Compound; Symmetry; Theory; Result; measured
Ag8In2Sn; C2/m; r2SCAN; "CIELAB lightness 89; CIELAB a* 0.00; yellowness (b*) 4; chroma C* 4"; -
CaEu₂I₆; P3̄1m, trigonal; r2SCAN+rVV10; "number of electrons in occupied 5d states per Eu atom 1.3; number of electrons in occupied 4f states per Eu atom 7.0; normalized first moment of the occupied Eu 4f projected density of states about the VBM -0.08 eV; number of electrons in occupied 5p states per I atom 5.4; normalized first moment of the occupied I 5p projected density of states about the VBM -3.71 eV"; -
BaPuCl5; C2/c; r2SCAN+U; magnetic moment at the Pu site 4.69 μ_B; -
Ge(SO4)2; R3; r2SCAN; volume 12.1 Å3/atom; -
Mo₉NiSi₆; I4̄2m, tetragonal; r2SCAN; volume 13.9 Å3/atom; -
Ba₂Rh₄Si₅; Cmcm, orthorhombic; r2SCAN; "minimum rhodium–silicon bond distance d_min 2.33 Å; minimum barium–silicon bond distance d_min 3.31 Å"; -
LaSe₂I₂; P1̄, triclinic; r2SCAN+rVV10; "hole effective mass at 5° from the a axis 2.2 mₑ; hole mass 14° off [11̄1] 4.3 mₑ; effective mass of holes at 23° to the ab-plane normal 6.5 mₑ"; -
HfTa2Sb; Cmcm; r2SCAN; "interband ε2 at 3 eV 16; interband ε2 at 5 eV 14"; -
Mg3Pt4Si2; C2/m; r2SCAN; Fermi-level density of states 0.26 per eV per atom; -
RaGdAgSe₃; Cmcm, orthorhombic; r2SCAN+rVV10; "modulus of the gadolinium nuclear quadrupole coupling e²Qq/h 154 MHz; highest pure quadrupole resonance frequency of gadolinium 77.4 MHz"; -
V6WGe; Pm-3; r2SCAN; "interband ε2 at 0.5 eV 119; interband ε2 at 0.75 eV 118; interband ε2 at 1 eV 72; interband ε2 at 1.25 eV 52; interband ε2 at 1.5 eV 35; interband ε2 at 2 eV 29"; -
BaPuO2N; P4/mmm; r2SCAN; Pu spin moment magnitude (with SOC) 2.84 μ_B; -
W₅RhIr₆; Immm, orthorhombic; r2SCAN; "R(450 nm) 59 %; R(550 nm) 62 %; R(633 nm) 63 %; R(650 nm) 62 %"; -
Mn₃Sn₂Se₂; R3̄m, rhombohedral; r2SCAN; "fractional change in magnetic moment per fractional change in volume 0.64; incompressibility K 44.2 GPa"; -
Li3(NH)(NH2); Pm; r2SCAN shifted to the HSE06 gap; "photon energy at which the direct absorption coefficient reaches 1 μm⁻¹ 3.48 eV; calculated absorption threshold measured from the band-gap energy 0.18 eV; photon energy at which the direct absorption coefficient reaches 10 μm⁻¹ 5.04 eV; direct contribution to the absorption coefficient at 589 nm 0.00 per μm; ideal solar cell efficiency η (thickness L = 0.5 μm, direct absorption) 1.2 %"; -
Sr₈Cr₃RuO₁₆; I422, tetragonal; r2SCAN+U; formation energy per atom -2.74 eV atom⁻¹; -
Ba₂CeNbO₆; I4/m, tetragonal; HSE06; calculated energy gap 2.00 eV; -
Hf₂NiSi₂; C2/m, monoclinic; r2SCAN; Fermi-level density of states 0.56 per eV per atom; -
Ir₄Cu₂B₃; Amm2, orthorhombic; r2SCAN; formation energy per atom -0.21 eV atom⁻¹; -
Ba2Zn2GeSi; P4mm; HSE06; calculated energy gap 0.00 eV; -
La₅Ir₃Ga₂; I2₁3, cubic; r2SCAN; "real relative permittivity (n² − k²) at 633 nm 6.5; imaginary part of the dielectric constant at a wavelength of 633 nm 17"; -
CoRhSi; Cmcm; r2SCAN; ρλ figure of merit along the worst transport axis 26.4 ×10⁻¹⁶ Ω m²; -
LaIrPt; Imma, orthorhombic; r2SCAN; "unscreened Drude plasma frequency ħω_p 3.78 eV; smallest principal value of unscreened ħω_p 3.60 eV; energy of the lowest plasmon mode 12.78 eV; localized surface plasmon resonance quality factor −ε1/ε2 at 633 nm 0.24; solar absorptance αs (opaque) 40 %; T_lum (film thickness 10 nm) 19 %"; -
TiCo₆Zn₅; P2/m, monoclinic; r2SCAN; ρλ figure of merit along the worst transport axis 41.7 ×10⁻¹⁶ Ω m²; -
Cu2HgF4; C2/c; r2SCAN; "minimum copper–fluorine bond distance d_min 1.89 Å; Hg–Hg nearest-neighbor distance 2.78 Å"; -
Cs₂Sr(TeO₃)₂; R3̄m, rhombohedral; r2SCAN shifted to the HSE06 gap; "photon energy at which the direct absorption coefficient reaches 1 μm⁻¹ 4.96 eV; calculated absorption threshold measured from the band-gap energy 0.12 eV; photon energy at which the direct absorption coefficient reaches 10 μm⁻¹ 4.99 eV; direct contribution to the absorption coefficient at 589 nm 0.00 per μm; ideal solar cell efficiency η (thickness L = 0.5 μm, direct absorption) 0.0 %"; -
Fr₃AgF₆; C2/m, monoclinic; r2SCAN; "minimum silver–fluorine bond distance d_min 2.09 Å; minimum francium–fluorine bond distance d_min 2.90 Å"; -
AgIn₅Te₈; P4̄2m, tetragonal; HSE06; "calculated lowest direct bandgap 1.10 eV; calculated Eg (with SOC) 0.87 eV; calculated minimum vertical band gap in the presence of SOC 0.87 eV"; "band gap = 1.11 eV (optical); AgIn5Te8 (alloy, I-42m): band gap = 0.99 eV (UV-vis absorption)"
MgZn3Te4; I-42m; r2SCAN+rVV10; "number of electrons in occupied 3d states per Zn atom 10; normalized first moment of the occupied Zn 3d projected density of states about the VBM -6.71 eV; number of electrons in occupied 5s states per Te atom 1.9; normalized first moment of the occupied Te 5s projected density of states about the VBM -10.87 eV; number of electrons in occupied 5p states per Te atom 5.1; normalized first moment of the occupied Te 5p projected density of states about the VBM -2.17 eV"; -
Sc₄HfCo₅; P4/mmm, tetragonal; r2SCAN; "elastic stiffness constant C11 216 GPa; elastic stiffness constant C12 61.7 GPa; elastic stiffness constant C13 58.1 GPa; elastic stiffness constant C33 208 GPa; elastic stiffness constant C44 64.9 GPa; elastic stiffness constant C66 66.6 GPa"; -
La4Co3C5; C2/m; r2SCAN; volume 17.0 Å3/atom; -
NpHfN2Te; P21/m; r2SCAN shifted to the HSE06 gap; "refractive index at 589 nm for light polarized at 24° to a 3.35; 589 nm refractive index along an indicatrix axis inclined at 15° to b 3.63; n (λ = 589 nm, E at 4° to c) 3.77"; -